DFT results

rhombohedral Al₅P₂As₃ [R3m], (0001) in-plane biaxial strain of +1% by PET-OMat-S (machine-learned potential) => elastic strain energy 2.172 meV atom⁻¹, mean in-plane normal stress in the tension-positive convention 1.559 GPa
Ni2GeSi [Pmc21], -3.6% uniaxial strain along [100] by PET-OMat-S (machine-learned potential) => average volume per atom 13 A^3/atom
tetragonal ThCu₂Sn₂ intermetallic [P4/nmm], (001) in-plane biaxial strain of +2% by PET-OMat-S (machine-learned potential) => average volume per atom 21 A^3/atom
orthorhombic TiMo₄ intermetallic [Fmmm] by DFT (PBE) => unit cell dimension a 3.157 Å, lattice parameter b 4.515 Å, unit-cell edge length c 22.26 Å, ρ_calc 9.039 g/cm^3, mean nearest-neighbour (NN) spacing 2.721 Å
rhombohedral hafnium chromium carbide HfCr₄C₅ [R3̄m] by DFT (PBE) (remark: doubtful) => electronic density of states near the Fermi level (within about 0.2 eV) 0.496 states/eV per atom
antifluorite Li₂O, (111) in-plane biaxial strain of -1% by LAK => elastic strain energy 0.324 meV atom⁻¹, mean in-plane normal stress in the tension-positive convention -1.375 GPa
GeZrO4 [P21/m] by DFT (PBE) => unit cell dimension a 5.628 Å, lattice parameter b 3.715 Å, unit-cell edge length c 7.042 Å, ρ_calc 5.260 g/cm^3, mean nearest-neighbour (NN) spacing 1.857 Å, conventional unit-cell parameter β 102.3 degrees
tetragonal lithium indium oxide LiInO₂ [P4/nmm], (001) in-plane biaxial strain of -1.5% by GW (G₀W₀@PBEsol) => computed band gap 2.6 eV [observed: unstrained LiInO2 (tetragonal, I41/amd): band gap = 4.0 eV (powder, UV-vis diffuse reflectance)]
rhombohedral lanthanum gallium indium oxide La₂GaInO₆ [R3̄] by WC => electron band mass 0.49 m_0
trigonal RhCuAl intermetallic [P3m1] by DFT (PBEsol) => DOS at E_F 0.451 states/eV per atom, average Fermi velocity 5.496 10⁵ m/s
CaGa2Se4 [I-4] by GLLB-SC => hole effective mass (harmonic mean over directions) 1.329 m_0
hexagonal In₂SbI [P6₃mc] by PBE+D3(BJ) => hole effective mass (harmonic mean over directions) 0.354 m_0, G_Hill 6.27 GPa, E_Hill 16.75 GPa, single-crystal elastic constant C11 35.01 GPa, single-crystal elastic constant C12 14.89 GPa
PbHgS2 [R3m], at 6 GPa by r2SCAN+D3(BJ) => average volume per atom 22 A^3/atom
monoclinic potassium lithium niobium oxide KLiNb₂O₆ [C2], (001) in-plane biaxial strain of +1.6% by r2SCAN meta-GGA => unit cell dimension a 5.349 Å, lattice parameter b 9.777 Å, unit-cell edge length c 5.468 Å, ρ_calc 3.810 g/cm^3, mean nearest-neighbour (NN) spacing 2.023 Å, min. Nb–1NN distance 1.928 Å
TiVSi2 [Pmm2] by DFT (PBEsol) => electronic density of states near the Fermi level (within about 0.4 eV) 0.701 states/eV per atom
CdPb5O6, sheet by DFT (PBEsol) => electron affinity 2.3 eV